DFT results

Cs₆H₄ClF (C2/m, No. 12); r2SCAN+D3(BJ); theoretical electronic band gap: 3.2 eV
LiBi₄Nb₃O₁₄ (C2/c, No. 15), +3% [001]/[010] shear strain; DSH+SOC; theoretical electronic band gap: 4.5 eV; vs experiment: unstrained LiBi4Nb3O14 (C2/c): band gap = 3.0 eV
AuIn (P4/mmm, No. 123); PBEsol+SOC; theoretical electronic band gap: 0.0 eV; vs experiment: AuIn (phase not stated): band gap = 0 eV (a metal, no gap)
CaMgMo₂N₆ (P1, No. 1), biaxial ε∥ = +2%, (010) plane; SCAN; theoretical electronic band gap: 0.5 eV
Ba2ZnO3 (P-3m1); sX-LDA; theoretical electronic band gap: 3.2 eV
HfZr₅GaSb₂ (Amm2, No. 38), (001) biaxial strain, ε∥ = -3%, ε⊥ = 0; HSE06; theoretical electronic band gap: 0.0 eV
GaBr2I (P63/mmc); r2SCAN (remark: doubtful: it relaxed to a cell whose proportions differ from the given one's by over 8%); theoretical electronic band gap: 1.2 eV
Mg₃NbN₃ (Cmcm, No. 63); TASK (remark: doubtful: so small a gap may close between the k-points); theoretical electronic band gap: 0.1 eV
BaMoS4 (I41/a), +0.8% biaxial strain in the (001) plane; HSE06; theoretical electronic band gap: 1.9 eV
InBi (P2/m, No. 10), 50% unlike-species pairs, P2/m ordering; HSE06; theoretical electronic band gap: 0.0 eV
As₂O₂Se (I4/mmm, No. 139); MS0; theoretical electronic band gap: 0.0 eV
MnB₂ (P6/mmm, No. 191); vdW-DF2; theoretical electronic band gap: 0.0 eV; vs experiment: band gap = 0 eV (a metal, no gap)
Al2GeS (I-42d), at 2 GPa; TASK; theoretical electronic band gap: 1.9 eV
Ca₂Rh₃Zn (R-3m, No. 166); PBEsol+SOC; theoretical electronic band gap: 0.0 eV
Sr₃MgFe₂O₉ (P-3m1, No. 164); DD-RSH-CAM; theoretical electronic band gap: 0.7 eV
Ti₄GaC₂O (P-6m2, No. 187); PBEsol; theoretical electronic band gap: 0.0 eV
NbW₃Se₅Te₃ (P3m1, No. 156), uniaxial ε_[0001] = +3%, ε⊥ = 0; HSE06; theoretical electronic band gap: 0.0 eV
VCo4Al3 (P4/mmm); HSE06; theoretical electronic band gap: 0.0 eV
WOs₃P₆Sb₂ (Cm, No. 8); HSE06; theoretical electronic band gap: 0.0 eV
V₅MnOs₄ (P4/mmm, No. 123); HISS; theoretical electronic band gap: 0.0 eV
pyrite-type PtP₂; r2SCAN; theoretical electronic band gap: 1.3 eV
Ni₃AgCu₂Au₂ (R3m, No. 160); WC; theoretical electronic band gap: 0.0 eV
Sc₃Ni (Cmcm, No. 63); PBEsol; theoretical electronic band gap: 0.0 eV
Bi₃NbO₇ (C222₁, No. 20), (010) biaxial strain, ε∥ = +2.4%, ε⊥ = 0; evGW0@r2SCAN; theoretical electronic band gap: 3.0 eV
CdAs₂ (I4₁22, No. 98); r2SCAN+D3(BJ); theoretical electronic band gap: 0.6 eV; vs experiment: band gap = 1.0 eV (approximate value, crystalline)
Sr₂MnF₆ (Cmce, No. 64); HSE06; theoretical electronic band gap: 5.2 eV
In₂Ga₅P₆Sb (R3m, No. 160), biaxial ε∥ = +0.75%, (0001) plane; GW (G0W0@r2SCAN); theoretical electronic band gap: 0.9 eV
hexagonal SrNiO3 (P63/mmc); AM05; theoretical electronic band gap: 0.9 eV
RbKNaSb (P-6m2, No. 187); B1WC; theoretical electronic band gap: 1.0 eV
ordered Ga₀.₅In₀.₅P₀.₅As₀.₅ (Pmm2, No. 25), P = 1 GPa; QSGW; theoretical electronic band gap: 1.6 eV
Y₄AlSiNO₈ (P2₁/c, No. 14); r2SCANh; theoretical electronic band gap: 5.1 eV; vs experiment: band gap = 4.56 eV (powder, 295 K, diffuse reflectance)
C9H3BCl4F2N2 (P-1), at 3 GPa; HISS; theoretical electronic band gap: 2.2 eV